DFT results

Pb2TeS (space group P4/mmm), +1.8% shear strain between [110] and [001] | PET-OMAD-S (machine-learned potential) (remark: without LO-TO splitting) | top optical phonon: 97 cm-1
rock-salt AgCl (space group Fm-3m) | PET-OMAD-S (machine-learned potential) (remark: without LO-TO splitting) | top optical phonon: 117 cm-1; vs measured: highest zone-centre phonon 119 cm⁻¹ (25 K, far-infrared reflection)
CdZnSeTe (space group R3m) | PET-OMat-S (machine-learned potential) (remark: without LO-TO splitting) | top optical phonon: 194 cm-1
γ-phosphorus(V) nitride (space group Imm2, #44) | DFT (PBEsol) (remark: without LO-TO splitting) | top optical phonon: 1164 cm-1
Ge3C (space group Cm, #8) | GFN1-xTB (tight binding) (remark: without LO-TO splitting) | top optical phonon: 506 cm-1
ordered Zn2Sn0.5Si0.5O4 (space group I-4, #82), -1.5% biaxial strain in the (110) plane | DFT (r2SCAN) (remark: without LO-TO splitting) | top optical phonon: 886 cm-1
caesium dihydrogen phosphate (space group P21, #4), -2.4% biaxial strain in the (001) plane, other dimensions held | DFT (PBEsol) (remark: doubtful; without LO-TO splitting) | top optical phonon: 2177 cm-1; vs measured: unstrained CsH2PO4 (P21): highest zone-centre phonon 2680 cm⁻¹ (80 K, Raman)
ordered Mg0.5Cd0.5F2 (space group Cmmm, #65), +3% biaxial strain in the (010) plane | DFT-LDA (remark: without LO-TO splitting) | top optical phonon: 490 cm-1
caesium tetrachloropalladate(II) (space group P4/mmm, #123) | MACE-MPA-0 (machine-learned potential) (remark: without LO-TO splitting) | top optical phonon: 311 cm-1
trigermanium tetranitride (space group P31c, #159) | DFT-LDA (remark: without LO-TO splitting) | top optical phonon: 897 cm-1; vs measured: Ge3N4 (Fd-3m): highest zone-centre phonon 856 cm⁻¹ (powder, Raman spectroscopy)
CrCl3 (space group R-3), on the lattice of CrBr3 | rVV10 (remark: without LO-TO splitting) | top optical phonon: 323 cm-1
BaCd3Te4 (space group Pm-3m, #221) | MACE-MPA-0 (machine-learned potential) (remark: without LO-TO splitting) | top optical phonon: 158 cm-1
KTaO3 (space group Pm-3m) | DFT-LDA (remark: without LO-TO splitting) | top optical phonon: 565 cm-1; vs measured: highest zone-centre phonon 838 cm⁻¹ (cubic perovskite, 295 K, infrared reflectance)
plumbous oxide (space group Pmn21, #31) | rev-vdW-DF2 (remark: without LO-TO splitting) | top optical phonon: 409 cm-1
ordered Zr0.5Ti0.5H (space group Pmmm, #47) | DFT (PBEsol) (remark: without LO-TO splitting) | top optical phonon: 1403 cm-1
TiPtZn2 (space group Fm-3m) | MACE-MPA-0 (machine-learned potential) (remark: without LO-TO splitting) | top optical phonon: 216 cm-1